Formula  Symmetry  Case  Method  Remark  Result  observed
LaCu2BiO2Te2  P4mm  -  WC  doubtful: the gap is so narrow that the bands may be crossed or inverted  computed band gap 0.07 eV  -
CaCN2  R-3m  -  DFT-PBEsol  -  volume 14.3 Å³/atom  volume 14.54 Å³/atom (diffraction)
WRu2Cu  Fm-3m  -  DFT-PBEsol  -  density of states within about 0.2 eV of the Fermi level 1.068 states/eV per atom; mean Fermi velocity 3.134 10⁵ m/s; shear modulus (Hill average) 80.01 GPa; Young's modulus (Hill average) 220.0 GPa; Poisson's ratio (Hill average) 0.375  -
Pb3S2Se  Immm  -  PET-MAD-S 1.6 (machine-learned potential)  -  formation energy -0.70 eV/atom  -
TaPt2  Immm  at 6 GPa  MACE-MPA-0 (machine-learned potential)  -  lowest optical phonon at the zone centre (negative if imaginary) 95.98 cm⁻¹  -
Ba2OsInO6  Fm-3m  -  HSEsol  not the ground state  largest spin moment on one atom 1.625 μB  -
chalcopyrite LiInS2  -  -  DFT-r2SCAN  -  density 3.380 g/cm³; mean distance to the nearest neighbour 2.448 Å; lattice constant a 5.704 Å; lattice constant c 11.23 Å; mean distance from the In site to its 4 nearest neighbours 2.474 Å  LiInS2 (Pna21): density 3.52 g/cm³ (single crystal, as-grown, yellowish)
Hf2RuCu  Fm-3m  -0.8% uniaxial strain along [110]  DFT-HSE06  -  lowest optical phonon at the zone centre (negative if imaginary) 119.7 cm⁻¹  -
B5P2As2Sb  Imm2  -  r²SCAN0+SOC  -  computed smallest direct gap 2.041 eV  -
Ga4AsP2Sb  I-4  -  PBEsol+D3(BJ)  -  hole mass (harmonic mean over directions) 0.170 m_e; energy of mixing from Ga4P3Sb and Ga4As3Sb in the I-42m structure -3.034 meV/atom  -
Mg2GaAsN4  Pmn2_1  -  DFT-r2SCAN  -  static dielectric constant 8.7  -
Mg5CdPt4Au2  I4/mmm  at 15 GPa  DFT-HSE06  -  computed band gap 0.00 eV  -
SrLiZn  P4/nmm  -  r²SCAN+D4  -  density of states within about 0.2 eV of the Fermi level 0.774 states/eV per atom  -
SrSiN2  I-42d  -  PET-OMat-S+D3(BJ) (machine-learned potential)  -  volume 13.1 Å³/atom  SrSiN2 (P21/c): volume 13.71 Å³/atom (150 K, diffraction)
TiSi3C4  P3m1  -  DFT (LDA)  -  computed smallest direct gap 1.298 eV  -
TaB  Cmcm  -  DFT-PBEsol  -  lowest optical phonon at the zone centre (negative if imaginary) 172.0 cm⁻¹  -
MoHf2C3  P3m1  -  WC  -  volume 14.5 Å³/atom  -
Mg3ZnO4  R-3m  -1.5% uniaxial strain along [0001], other dimensions held  DFT-r2SCAN  -  computed smallest direct gap 4.286 eV  -
MgTaRh2  P4/mmm  on the lattice of MgWRh2  DFT-r2SCAN  -  density of states within about 0.2 eV of the Fermi level 0.722 states/eV per atom; mean Fermi velocity 5.380 10⁵ m/s; Drude plasma energy (mean over directions) 7.028 eV; Drude plasma energy (in the basal plane) 6.700 eV; Drude plasma energy (along c) 7.643 eV; resistivity times mean free path, ρλ (mean over directions) 6.456 10⁻¹⁶ Ω m²  -
SrSiTeO6  P-6c2  -  MACE-MPA-0 (machine-learned potential)  -  bulk modulus 109 GPa  -
CsK2Au3Bi2  R-3m  on the lattice of CsRb2Au3Bi2  HISS+SOC  -  computed smallest direct gap 1.587 eV  -
Mg4ZnS2Se3  Imm2  +0.75% biaxial strain in the (001) plane  DFT-r2SCAN  -  lowest optical phonon at the zone centre (negative if imaginary) 54.52 cm⁻¹; mean electronic relative permittivity 4.390; long-wavelength refractive index (mean over directions) 2.095  -
Sr2H2BrI  P4mm  -  r²SCAN+D3(BJ)  -  lowest optical phonon at the zone centre (negative if imaginary) 73.46 cm⁻¹; mean electronic relative permittivity 3.855; long-wavelength refractive index (mean over directions) 1.963; birefringence (extraordinary less ordinary index) 0.001  -
ZrVAs2  P6_3mc  -  optB88-vdW  not the ground state; doubtful: it includes the strain energy of another functional's geometry  formation energy -0.73 eV/atom  -
SrSc2HfO6  R-3  -  GW (G₀W₀@PBEsol)  -  computed smallest direct gap 6.186 eV  -
Ru3Si  Fm-3m  on the lattice of Fe3Si  DFT-r2SCAN  without LO-TO splitting  highest zone-center phonon frequency 375 cm-1  -
PbZnS2  Pmn2_1  -  DFT-PBEsol  -  formation energy -0.60 eV/atom  -
Hg4SSeTe2  P3m1  -  SevenNet-l3i5 (machine-learned potential)  without LO-TO splitting  highest zone-center phonon frequency 231 cm-1  -
Ga3AlP4  Pm  -  DFT-HSE06  -  formation energy -0.56 eV/atom  -
InAlP2  P-4m2  +0.5% biaxial strain in the (110) plane  BEEF-vdW  -  volume 23.7 Å³/atom  -
YScAg4  Cmmm  -  DFT-PBEsol  -  volume 19.3 Å³/atom  -
NbAgCu4  F-43m  -  rSCAN  -  density of states within about 0.2 eV of the Fermi level 0.477 states/eV per atom  -